First-principles data

| crystal | symmetry | system | expt. | method | remark | calculated VBM–CBM gap [eV] |
|---|---|---|---|---|---|---|
| Mn2CoGe | F-43m, #216 | at a pressure of 16 GPa | - | mBEEF | doubtful | 0.00 |
| 1T-HfTe2 | P-3m1 | +2.25% shear strain between [1-100] and [11-20] | - | rev-vdW-DF2 | - | 0.00 |
| ZrNbTi2V2Ru2 | P-4m2 | - | - | GGA-PBEsol | - | 0.00 |
| Pb7Se3Te4 | R-3m, #166 | uniaxial strain ε = -0.8% along [0001] | - | HSE06 | - | 1.01 |
| Hf4Se3Te5 | - | two-dimensional crystal, biaxial strain ε∥ = +1.5% | - | rev-vdW-DF2 | doubtful: the gap is so narrow that the bands may be crossed or inverted | 0.09 |
| C6H9N5Pd | P-1, #2 | at a pressure of 2 GPa | - | HSE06+D3(BJ) | - | 4.53 |
| Mn8Sn | I4/mmm, #139 | uniaxial strain ε = -1% along [001] | - | optB86b-vdW | - | 0.00 |
| VTe | Cmcm | +2% biaxial strain in the (001) plane | - | HSE06 | - | 0.20 |
| delafossite ScCuO2 | R-3m, #166 | - | optical gap = 3.88 eV (3-layer polytype, powder, UV-vis absorption spectra) | HSE03 | - | 3.41 |
| Mn2FeSi | I4/mmm, #139 | - | - | PBEsol+DMFT | - | 0.00 |
| Hf3ZrP4 | P3m1, #156 | - | - | r²SCAN | - | 0.00 |
| Sn3Ti2Se7Te3 | P3m1, #156 | - | - | HSE06 | - | 0.00 |